Simulation summary

At the a learned potential, on a structure that the potential relaxed and DFT didn't level, InMg2Sc3 (#164) shows a volume after relaxation with a machine-learning interatomic potential instead of DFT of 22.30 Å³ per atom, a formation energy from a machine-learning potential on its own relaxed structure without DFT relaxation of -0.239 eV per atom and an energy relative to competing phases from a machine-learning potential, on a geometry optimized with the potential but not with DFT of 1 meV atom⁻¹.
According to a learned potential, on a structure that the potential relaxed and DFT didn't, KPtZn (#129) has a volume after relaxation with a machine-learning interatomic potential instead of DFT of 24.11 Å³ per atom, a formation energy from a machine-learning potential on its own relaxed structure without DFT relaxation of -0.130 eV per atom and an energy relative to competing phases from a machine-learning potential, on a geometry optimized with the potential but not with DFT of 293 meV atom⁻¹.
According to a learned potential, on a structure that the potential relaxed and DFT didn't, BaPbF6 (I4/m) has a volume after relaxation with a machine-learning interatomic potential instead of DFT of 14.80 Å³ per atom, a formation energy from a machine-learning potential on its own relaxed structure without DFT relaxation of -2.798 eV per atom and an energy relative to competing phases from a machine-learning potential, on a geometry optimized with the potential but not with DFT of 67 meV atom⁻¹. Experimentally, BaPbF6 (R-3m) has a volume of 15.08 Å³/atom (diffraction).
At the a learned potential, on a structure that the potential relaxed and DFT didn't level, Ba3Mg26P6 (#123) shows a volume after relaxation with a machine-learning interatomic potential instead of DFT of 23.00 Å³ per atom, a formation energy from a machine-learning potential on its own relaxed structure without DFT relaxation of -0.417 eV per atom and an energy relative to competing phases from a machine-learning potential, on a geometry optimized with the potential but not with DFT of 64 meV atom⁻¹.
At the a learned potential, on a structure that the potential relaxed and DFT didn't level, Cd2Cs (#63) shows a volume after relaxation with a machine-learning interatomic potential instead of DFT of 34.19 Å³ per atom, a formation energy from a machine-learning potential on its own relaxed structure without DFT relaxation of -0.017 eV per atom and an energy relative to competing phases from a machine-learning potential, on a geometry optimized with the potential but not with DFT of 35 meV atom⁻¹.
According to a learned potential, on a structure that the potential relaxed and DFT didn't, BAsO4 (I213) has a volume after relaxation with a machine-learning interatomic potential instead of DFT of 12.81 Å³ per atom, a formation energy from a machine-learning potential on its own relaxed structure without DFT relaxation of -1.912 eV per atom and an energy relative to competing phases from a machine-learning potential, on a geometry optimized with the potential but not with DFT of 59 meV atom⁻¹. When BAsO4 (P3121) is measured, the volume is 10.25 Å³/atom (diffraction).
According to a learned potential, on a structure that the potential relaxed and DFT didn't, NaPdB (P-6m2) has a volume after relaxation with a machine-learning interatomic potential instead of DFT of 16.50 Å³ per atom, a formation energy from a machine-learning potential on its own relaxed structure without DFT relaxation of 0.187 eV per atom and an energy relative to competing phases from a machine-learning potential, on a geometry optimized with the potential but not with DFT of 369 meV atom⁻¹.
According to a learned potential, on a structure that the potential relaxed and DFT didn't, Bi2CuLa (#63) has a volume after relaxation with a machine-learning interatomic potential instead of DFT of 26.29 Å³ per atom, a formation energy from a machine-learning potential on its own relaxed structure without DFT relaxation of -0.552 eV per atom and an energy relative to competing phases from a machine-learning potential, on a geometry optimized with the potential but not with DFT of 116 meV atom⁻¹.
At the a learned potential, on a structure that the potential relaxed and DFT didn't level, Ba4CdGe (#11) shows a volume after relaxation with a machine-learning interatomic potential instead of DFT of 40.44 Å³ per atom, a formation energy from a machine-learning potential on its own relaxed structure without DFT relaxation of -0.367 eV per atom and an energy relative to competing phases from a machine-learning potential, on a geometry optimized with the potential but not with DFT of 39 meV atom⁻¹.
At the a learned potential, on a structure that the potential relaxed and DFT didn't level, B2SSc2 (#166) shows a volume after relaxation with a machine-learning interatomic potential instead of DFT of 12.69 Å³ per atom, a formation energy from a machine-learning potential on its own relaxed structure without DFT relaxation of -1.311 eV per atom and an energy relative to competing phases from a machine-learning potential, on a geometry optimized with the potential but not with DFT of 59 meV atom⁻¹.
At the a learned potential, on a structure that the potential relaxed and DFT didn't level, Ho5Mg3SiS6 (P4/nmm) shows a volume after relaxation with a machine-learning interatomic potential instead of DFT of 19.72 Å³ per atom, a formation energy from a machine-learning potential on its own relaxed structure without DFT relaxation of -1.727 eV per atom and an energy relative to competing phases from a machine-learning potential, on a geometry optimized with the potential but not with DFT of 81 meV atom⁻¹.
At the a learned potential, on a structure that the potential relaxed and DFT didn't level, H2TcY2 (#139) shows a volume after relaxation with a machine-learning interatomic potential instead of DFT of 15.13 Å³ per atom, a formation energy from a machine-learning potential on its own relaxed structure without DFT relaxation of -0.283 eV per atom and an energy relative to competing phases from a machine-learning potential, on a geometry optimized with the potential but not with DFT of 226 meV atom⁻¹.
At the a learned potential, on a structure that the potential relaxed and DFT didn't level, CuGaZn (#194) shows a volume after relaxation with a machine-learning interatomic potential instead of DFT of 14.39 Å³ per atom, a formation energy from a machine-learning potential on its own relaxed structure without DFT relaxation of 0.065 eV per atom and an energy relative to competing phases from a machine-learning potential, on a geometry optimized with the potential but not with DFT of 174 meV atom⁻¹.
According to a learned potential, on a structure that the potential relaxed and DFT didn't, ScTi3Be2Si4 (Cm) has a volume after relaxation with a machine-learning interatomic potential instead of DFT of 13.86 Å³ per atom, a formation energy from a machine-learning potential on its own relaxed structure without DFT relaxation of -0.572 eV per atom and an energy relative to competing phases from a machine-learning potential, on a geometry optimized with the potential but not with DFT of 51 meV atom⁻¹.
According to a learned potential, on a structure that the potential relaxed and DFT didn't, C4In2K (#51) has a volume after relaxation with a machine-learning interatomic potential instead of DFT of 20.23 Å³ per atom, a formation energy from a machine-learning potential on its own relaxed structure without DFT relaxation of -0.030 eV per atom and an energy relative to competing phases from a machine-learning potential, on a geometry optimized with the potential but not with DFT of 48 meV atom⁻¹.
At the a learned potential, on a structure that the potential relaxed and DFT didn't level, BaLi3N4Tc (#88) shows a volume after relaxation with a machine-learning interatomic potential instead of DFT of 13.29 Å³ per atom, a formation energy from a machine-learning potential on its own relaxed structure without DFT relaxation of -0.604 eV per atom and an energy relative to competing phases from a machine-learning potential, on a geometry optimized with the potential but not with DFT of 42 meV atom⁻¹.
At the a learned potential, on a structure that the potential relaxed and DFT didn't level, Li3Si (#225) shows a volume after relaxation with a machine-learning interatomic potential instead of DFT of 14.35 Å³ per atom, a formation energy from a machine-learning potential on its own relaxed structure without DFT relaxation of -0.213 eV per atom and an energy relative to competing phases from a machine-learning potential, on a geometry optimized with the potential but not with DFT of 56 meV atom⁻¹.
At the a learned potential, on a structure that the potential relaxed and DFT didn't level, Hf2SbTi (#63) shows a volume after relaxation with a machine-learning interatomic potential instead of DFT of 21.05 Å³ per atom, a formation energy from a machine-learning potential on its own relaxed structure without DFT relaxation of -0.331 eV per atom and an energy relative to competing phases from a machine-learning potential, on a geometry optimized with the potential but not with DFT of 149 meV atom⁻¹.
According to a learned potential, on a structure that the potential relaxed and DFT didn't, SnTc3 (#223) has a volume after relaxation with a machine-learning interatomic potential instead of DFT of 15.57 Å³ per atom, a formation energy from a machine-learning potential on its own relaxed structure without DFT relaxation of 0.194 eV per atom and an energy relative to competing phases from a machine-learning potential, on a geometry optimized with the potential but not with DFT of 229 meV atom⁻¹.
At the a learned potential, on a structure that the potential relaxed and DFT didn't level, Li2Te6Tl3 (#139) shows a volume after relaxation with a machine-learning interatomic potential instead of DFT of 30.19 Å³ per atom, a formation energy from a machine-learning potential on its own relaxed structure without DFT relaxation of -0.381 eV per atom and an energy relative to competing phases from a machine-learning potential, on a geometry optimized with the potential but not with DFT of 74 meV atom⁻¹.
At the a learned potential, on a structure that the potential relaxed and DFT didn't level, Ga2LiMo (#139) shows a volume after relaxation with a machine-learning interatomic potential instead of DFT of 14.28 Å³ per atom, a formation energy from a machine-learning potential on its own relaxed structure without DFT relaxation of -0.066 eV per atom and an energy relative to competing phases from a machine-learning potential, on a geometry optimized with the potential but not with DFT of 204 meV atom⁻¹.
At the a learned potential, on a structure that the potential relaxed and DFT didn't level, Li3Mg4Pt2Sr (#166) shows a volume after relaxation with a machine-learning interatomic potential instead of DFT of 19.28 Å³ per atom, a formation energy from a machine-learning potential on its own relaxed structure without DFT relaxation of -0.404 eV per atom and an energy relative to competing phases from a machine-learning potential, on a geometry optimized with the potential but not with DFT of 65 meV atom⁻¹.
At the a learned potential, on a structure that the potential relaxed and DFT didn't level, Y4AsS4 (I4/m) shows a volume after relaxation with a machine-learning interatomic potential instead of DFT of 23.76 Å³ per atom, a formation energy from a machine-learning potential on its own relaxed structure without DFT relaxation of -2.182 eV per atom and an energy relative to competing phases from a machine-learning potential, on a geometry optimized with the potential but not with DFT of 101 meV atom⁻¹.
At the a learned potential, on a structure that the potential relaxed and DFT didn't level, O9Ti3Y2 (#1) shows a volume after relaxation with a machine-learning interatomic potential instead of DFT of 11.68 Å³ per atom, a formation energy from a machine-learning potential on its own relaxed structure without DFT relaxation of -3.524 eV per atom and an energy relative to competing phases from a machine-learning potential, on a geometry optimized with the potential but not with DFT of 70 meV atom⁻¹.
According to a learned potential, on a structure that the potential relaxed and DFT didn't, LaReSiH (P4/nmm) has a volume after relaxation with a machine-learning interatomic potential instead of DFT of 16.85 Å³ per atom, a formation energy from a machine-learning potential on its own relaxed structure without DFT relaxation of -0.516 eV per atom and an energy relative to competing phases from a machine-learning potential, on a geometry optimized with the potential but not with DFT of 89 meV atom⁻¹.
At the a learned potential, on a structure that the potential relaxed and DFT didn't level, Be4S4SeZn (#44) shows a volume after relaxation with a machine-learning interatomic potential instead of DFT of 15.68 Å³ per atom, a formation energy from a machine-learning potential on its own relaxed structure without DFT relaxation of -1.179 eV per atom and an energy relative to competing phases from a machine-learning potential, on a geometry optimized with the potential but not with DFT of 57 meV atom⁻¹.
At the a learned potential, on a structure that the potential relaxed and DFT didn't level, Br2HfK4Te3 (#63) shows a volume after relaxation with a machine-learning interatomic potential instead of DFT of 34.59 Å³ per atom, a formation energy from a machine-learning potential on its own relaxed structure without DFT relaxation of -1.464 eV per atom and an energy relative to competing phases from a machine-learning potential, on a geometry optimized with the potential but not with DFT of 31 meV atom⁻¹.
According to a learned potential, on a structure that the potential relaxed and DFT didn't, BaClLuS2 (#63) has a volume after relaxation with a machine-learning interatomic potential instead of DFT of 25.70 Å³ per atom, a formation energy from a machine-learning potential on its own relaxed structure without DFT relaxation of -2.511 eV per atom and an energy relative to competing phases from a machine-learning potential, on a geometry optimized with the potential but not with DFT of 126 meV atom⁻¹.
At the a learned potential, on a structure that the potential relaxed and DFT didn't level, H2Pd3Sc (#123) shows a volume after relaxation with a machine-learning interatomic potential instead of DFT of 11.14 Å³ per atom, a formation energy from a machine-learning potential on its own relaxed structure without DFT relaxation of -0.512 eV per atom and an energy relative to competing phases from a machine-learning potential, on a geometry optimized with the potential but not with DFT of 126 meV atom⁻¹.
At the a learned potential, on a structure that the potential relaxed and DFT didn't level, AlCaK2Rh (#129) shows a volume after relaxation with a machine-learning interatomic potential instead of DFT of 37.37 Å³ per atom, a formation energy from a machine-learning potential on its own relaxed structure without DFT relaxation of -0.331 eV per atom and an energy relative to competing phases from a machine-learning potential, on a geometry optimized with the potential but not with DFT of 125 meV atom⁻¹.
At the a learned potential, on a structure that the potential relaxed and DFT didn't level, Al2Be2Ca (#139) shows a volume after relaxation with a machine-learning interatomic potential instead of DFT of 16.37 Å³ per atom, a formation energy from a machine-learning potential on its own relaxed structure without DFT relaxation of -0.080 eV per atom and an energy relative to competing phases from a machine-learning potential, on a geometry optimized with the potential but not with DFT of 119 meV atom⁻¹.
According to a learned potential, on a structure that the potential relaxed and DFT didn't, Hf3O4F4 (Cmmm) has a volume after relaxation with a machine-learning interatomic potential instead of DFT of 13.46 Å³ per atom, a formation energy from a machine-learning potential on its own relaxed structure without DFT relaxation of -3.939 eV per atom and an energy relative to competing phases from a machine-learning potential, on a geometry optimized with the potential but not with DFT of 31 meV atom⁻¹.